Calculated properties

tetragonal MoCrHf<sub>2</sub>N<sub>4</sub> [P4mm]; GGA-PBE (remark: not the ground state); net moment: 0.40 μB/atom
triclinic MnNaO<sub>2</sub> [P-1], uniaxial strain ε = +1% along [001]; GGA-PBE; net moment: 0.00 μB/atom
monoclinic NiCoFeMn [P2/m], -2.25% biaxial strain parallel to (001); GGA-PBE; net moment: 1.11 μB/atom; vs expt.: unstrained NiCoFeMn (fcc, Fm-3m): saturation moment per atom 0.19 μB (as-cast, not at 0 K)
tetragonal TiZrNbHfO<sub>8</sub> [I-4]; GGA-PBE; net moment: 0.03 μB/atom
LiFeF4 [I41/amd], at 5 GPa; GGA-PBEsol (remark: not the ground state); net moment: 0.83 μB/atom
orthorhombic NiFe<sub>3</sub>B<sub>2</sub> [Fmm2]; TPSS; net moment: 1.10 μB/atom
trigonal SnMnNP [P3m1], uniaxial strain ε = +1% along [1-100]; GGA-PBE; net moment: 0.55 μB/atom
hexagonal ReMoSe<sub>4</sub> [P-6m2]; GGA-PBE; net moment: 0.03 μB/atom
CdI2-type FeBr<sub>2</sub> [P-3m1], uniaxial strain ε = +1% along [11-20]; DFT-LDA; net moment: 1.33 μB/atom; vs expt.: unstrained FeBr2 (P-3m1): saturation moment per atom 1.416 μB (in a saturating field, 4.2 K, magnetization above the metamagnetic transition at 3.15 T)
tetragonal FeNi<sub>2</sub>Co [I-4m2]; MS2; net moment: 1.45 μB/atom
tetragonal MnSc<sub>2</sub>Ba<sub>2</sub>O<sub>6</sub> [I4/mmm]; GGA-PBE; net moment: 0.35 μB/atom
rhombohedral CoCu<sub>3</sub>N [R3m]; DFT-LDA; net moment: 0.00 μB/atom
trigonal CrAgSrF<sub>6</sub> [P-31c]; PBE+U; net moment: 0.33 μB/atom
orthorhombic NbCr<sub>2</sub>TiO<sub>8</sub> [Cmmm], at 4 gigapascals; r²SCAN; net moment: 0.42 μB/atom
trigonal CrTiN<sub>2</sub> [P-3m1]; r²SCAN; net moment: 0.66 μB/atom
CoCu3 [R-3m], -3% biaxial strain in the (11-20) plane; GGA-PBEsol; net moment: 0.35 μB/atom
hexagonal AlTi [P-6m2]; WC (remark: doubtful); net moment: 0.00 μB/atom
orthorhombic TaTiO<sub>4</sub> [Pmn2<sub>1</sub>], +2% biaxial strain parallel to (100); GGA-PBEsol; net moment: 0.00 μB/atom
MnSbO3 [R3m]; RPBE; net moment: 0.80 μB/atom
FePtNi [P3m1]; r²SCAN; net moment: 1.34 μB/atom
orthorhombic RuCa<sub>2</sub>O<sub>4</sub> [Cmce], +2% biaxial strain parallel to (001); DFT-LDA; net moment: 0.15 μB/atom
orthorhombic Ti<sub>2</sub>VHfO<sub>8</sub> [Cmmm]; TPSS; net moment: 0.00 μB/atom
Fe2PtNi [P2/m], +1.5% uniaxial strain along [010]; GGA-PBE; net moment: 1.62 μB/atom
MnFePt6 [P4/mmm]; GGA-PBEsol; net moment: 1.11 μB/atom